HSE06 predicts that BiNiO₃ in No. 146 has a volume of 11.5 Å³ per atom.
r²SCAN+rVV10 gives Ge₂SiS₆ in No. 43 a volume of 24.9 Å³ per atom.
r²SCAN+rVV10 gives HgReO₃ in No. 107 a volume of 16.1 Å³ per atom.
r2SCAN predicts that HfNb₃TeS in No. 99 has a volume of 19.8 Å³ per atom.
r²SCAN+U gives VP₂O₇ in No. 61 a volume of 13.1 Å³ per atom. When VP2O7 (P21) is measured, the volume is 12.38 Å³/atom (diffraction).
HSE06+D3 predicts that Ti₈OsCu₂Te in No. 2 has a volume of 15.1 Å³ per atom.
HSE06+D3 predicts that Sc₄Sn₇Sb₄S₂₄ in No. 12 has a volume of 24.5 Å³ per atom.
PBEsol gives FeCo2Zn in Fm-3m a volume of 11.0 Å³ per atom.